DFT results

At the r2SCAN level, Cs1 Fe1 O2 (No. 4) shows a net magnetic moment μ of 0.0 μB per atom.
At the r2SCAN level, C2 Os2 Re2 W1 (No. 194) shows a B0 of 413 GPa.
According to r2SCANh, Au1 Cu1 S2 (No. 12) has a formation energy from the elements of -0.1 eV/atom.
At the r2SCAN level, a C2 Hf2 N1 Ta1(010) slab (No. 71) shows a work function of 2.9 eV.
According to r2SCAN+U, Mg1 Ni1 O4 Zr1 (No. 13) has a calculated energy gap of 3.6 eV.
According to r2SCAN+rVV10, Nd2 O10 Tb4 (No. 10) has a volumetric mass density of 8.07 g/cm³ and a ΔE vs. competing phases of 30 meV/atom.
At the r2SCAN level, WTcO4 (I41md) shows a formation energy from the elements of -1.9 eV/atom.
In the lab, Fe1 Ga1 (R-3m) shows a volume of 13.33 Å³/atom (diffraction). At the r2SCAN level, Fe1 Ga1 (No. 194) shows an average volume per atom of 13 Å³ per atom.
According to r2SCAN+rVV10, Sb2SiS5 (P21) has a volumetric mass density of 3.42 g/cm³, a ΔE vs. competing phases of 29 meV/atom and an E_coh per atom of 3.68 eV/atom.
According to r2SCAN, Ac2Fe3Si4 (Cmcm) has an average volume per atom of 19 Å³ per atom.
At the r2SCAN+U level, B1 In1 Mn1 O5 (No. 2) shows a calculated smallest direct gap of 2.13 eV.
According to r2SCAN+rVV10, Te2S3 (P3221) has a volumetric mass density of 4.23 g/cm³, a ΔE vs. competing phases of 51 meV/atom and an E_coh per atom of 2.80 eV/atom.
At the r2SCAN level, ZrRu2O5 (Pmn21) shows an average volume per atom of 12 Å³ per atom.
At the r2SCAN level, an Al1 Mn2 Nb1(210) slab (No. 225) shows a surface energy σ of 2.0 J m-2.
According to r2SCAN, CaGe2As2 (R-3m) has an average volume per atom of 23 Å³ per atom.
According to r2SCAN+DMFT at 600 K with a fixed double counting, paramagnetic, Ga1 Mn3 Ti2 (No. 194) (double counting: fixed, bands: r2scan, kelvin: 600) has a charge gap of the paramagnetic DMFT solution of 0.0 eV, a max. long-lived local moment mz (DMFT, PM phase) of 0.63 μB and a largest equal-time local moment ⟨m_z²⟩^(1/2) from dynamical mean-field theory (DMFT) of 2.14 μB.